First-principles data

r2SCAN+U predicts that Ca9FeO10 in C2/m has a K_0 of 121 GPa.

r2SCAN meta-GGA predicts that potassium metaantimonate in Cmcm has a K_0 of 100 GPa.

r2SCAN+U gives CuReO4 in Cmcm a K_0 of 29 GPa. As measured, CuReO4 (I41cd) has a bulk modulus of 26 GPa (295 K, synchrotron X-ray diffraction in a diamond anvil cell with helium).

r2SCAN meta-GGA predicts that CsAl5S8 in I-4m2 has a K_0 of 47 GPa.

r2SCAN meta-GGA predicts that Sc2NF3 in R-3m has a K_0 of 147 GPa.

r2SCAN meta-GGA predicts that AlGe2As in Pmm2 has a K_0 of 73 GPa.

DFT (PBEsol) gives Cs6HgTl6Ge6 in R-3 a K_0 of 7 GPa.

r2SCAN+rVV10 predicts that nitrosyl hexafluorophosphate in Pa-3 has a K_0 of 29 GPa.

r2SCAN meta-GGA predicts that Ta4Be2C5 in P-3m1 has a K_0 of 306 GPa.

r2SCAN+U predicts that La4Gd4Cu4ZrTiO20 in P-1 has a K_0 of 143 GPa.

DFT (PBEsol) predicts that LaIrB in P21/c has a K_0 of 119 GPa.

r2SCAN meta-GGA gives Co7ZnB4 in Cmmm a K_0 of 248 GPa.

r2SCAN+U gives Ni3B7O13I in R3c a K_0 of 150 GPa.

r2SCAN meta-GGA gives NaCa3Nb4N8 in R-3m a K_0 of 194 GPa.

r2SCAN+D4 gives Bi2Te in P-3m1 a K_0 of 31 GPa.

r2SCAN meta-GGA predicts that MoRhSi in Pnma has a K_0 of 249 GPa.

r2SCAN meta-GGA gives FeAl3N4 in P6_3mc a K_0 of 202 GPa.

r2SCAN meta-GGA predicts that disodium ditungstate in Ima2 has a K_0 of 99 GPa.

DFT (PBEsol) predicts that AlO(OH) in R3m has a K_0 of 135 GPa. Experiment gives AlO(OH) (phase not stated) a bulk modulus of 134 GPa.

r2SCAN meta-GGA gives SrHgHfZrO6 in Pc a K_0 of 145 GPa.

r2SCAN meta-GGA gives TbCu2Al in Fm-3m a K_0 of 103 GPa.

r2SCAN meta-GGA gives TaNb2Sn in P4_2/mmc a K_0 of 178 GPa.

r2SCAN+D4 predicts that stibioclaudetite (SbAsO3) in P21/c has a K_0 of 22 GPa.

DFT (PBEsol) gives Y3SnB in Pm-3m a K_0 of 70 GPa.